{"formula": "bcc In", "case": "(110) slab, 15.8 Å thick film", "experiment": "In (I4/mmm): work function = 4.09 eV (polycrystal, photoelectric effect)", "xc": "GGA-PBE", "work function Φ [eV]": 3.90}
{"formula": "rhombohedral C", "sg": "R-3m", "case": "2D slab, 3 monolayers", "experiment": "C (graphene, P63/mmc): work function = 4.34 eV (monolayer, film)", "xc": "optB88-vdW", "remark": "doubtful", "work function Φ [eV]": 4.40}
{"formula": "MnP-type TeZr", "case": "(001) slab, 10.5 Å thick film", "xc": "GGA-PBE", "work function Φ [eV]": 3.77}
{"formula": "H2Ti", "case": "film with its surfaces parallel to the (101) planes, approximately 8 Å thick, with F on the outermost H sites", "xc": "GGA-PBEsol", "work function Φ [eV]": 3.96}
{"formula": "orthorhombic Si4TiZr", "sg": "F222", "case": "(110) slab, 6.4 Å thick film", "xc": "GGA-PBEsol", "work function Φ [eV]": 4.04}
{"formula": "tetragonal NiRu", "sg": "P4/mmm", "case": "(101) slab, 10.6 Å thick film", "xc": "GGA-PBEsol", "work function Φ [eV]": 5.22}
{"formula": "rhombohedral Ge2PbSi", "sg": "R3m", "case": "(11-20) slab, 8.3 Å thick film", "xc": "PBE+D3(BJ)", "work function Φ [eV]": 4.45}
{"formula": "O3-type CrNaS2", "case": "(11-20) slab, 3.5 Å thick film", "xc": "r²SCAN", "remark": "doubtful", "work function Φ [eV]": 4.06}
{"formula": "orthorhombic Ge6NbTa2", "sg": "C222", "case": "(001) slab, 13.6 Å thick film", "xc": "GGA-PBEsol", "work function Φ [eV]": 4.48}
{"formula": "rhombohedral CoNiSi4", "sg": "R-3m", "case": "(11-20) slab, 3.8 Å thick film", "xc": "WC", "work function Φ [eV]": 4.58}
{"formula": "AgCuAl2", "sg": "R3m", "case": "(11-20) surface, 5.8 Å film", "xc": "vdW-DF", "work function Φ [eV]": 4.11}
{"formula": "trigonal Pt3Se4Te2", "sg": "P3m1", "case": "2D slab, 2 monolayers", "xc": "r²SCAN", "remark": "doubtful", "work function Φ [eV]": 4.92}
{"formula": "Fe", "case": "(111) film, about 7 Å thick, with Ru for the outermost Fe", "xc": "r²SCAN", "remark": "doubtful", "work function Φ [eV]": 4.09}
{"formula": "CoNiSnSi", "sg": "P4mm", "case": "(110) surface, 6.8 Å film", "xc": "GGA-PBEsol", "work function Φ [eV]": 4.55}
{"formula": "orthorhombic NbW2", "sg": "Cmmm", "case": "(010) slab, 4.5 Å thick film", "xc": "RPBE", "work function Φ [eV]": 4.51}
{"formula": "O2Ti", "case": "film with its surfaces parallel to the (100) planes, approximately 9 Å thick, with Se on the outermost O sites", "xc": "GGA-PBE", "work function Φ [eV]": 5.42}